Computed values

## AgMgF3 (R-3)
HSE06 results
formation enthalpy: -2.63 eV/atom

## V6O11 (P-1, #2)
r²SCANh results
formation enthalpy: -2.75 eV/atom
measured: formation enthalpy = -4099 kJ/mol (powder, 298.15 K, combustion calorimetry)

## YIr (P63/mmc)
PBE results
formation enthalpy: -0.71 eV/atom
measured: YIr (Pm-3m): formation enthalpy = -132 kJ/mol (powder, direct synthesis calorimetry at 1473 K)

## Cs4NiPdO4 (C2/m, #12)
r²SCAN+rVV10 results
formation enthalpy: -1.13 eV/atom

## MnFe2SiN4 (C2, #5)
r2SCAN results
formation enthalpy: -0.57 eV/atom

## K4Ac7Cl25 (P21/m, #11)
r2SCAN results
formation enthalpy: -2.76 eV/atom

## Cu2IO6 (P42/mnm, #136)
r2SCAN results
formation enthalpy: -0.44 eV/atom

## NaLiB3O (I4/mmm, #139)
r²SCAN+rVV10 results
formation enthalpy: -0.95 eV/atom

## Rb2NaAlP2 (Ibam, #72)
r2SCAN results
formation enthalpy: -0.69 eV/atom

## Mg3VO4 (Cmmm, #65)
HSE06 results
formation enthalpy: -2.72 eV/atom

## Rb2OsTaO6 (Fm-3m, #225)
r2SCAN results
formation enthalpy: -2.09 eV/atom

## Ta7HgS2 (P4/mmm, #123)
r²SCAN+rVV10 results
formation enthalpy: -0.42 eV/atom

## SrAuBi (P63mc)
PBE results
formation enthalpy: -0.74 eV/atom

## NaCoN (P21/c, #14)
r2SCAN results
formation enthalpy: -0.10 eV/atom

## LaOsBH (P4/nmm, #129)
r2SCAN results
formation enthalpy: -0.53 eV/atom

## LiBaVO4 (P63, #173)
PBE results
formation enthalpy: -2.68 eV/atom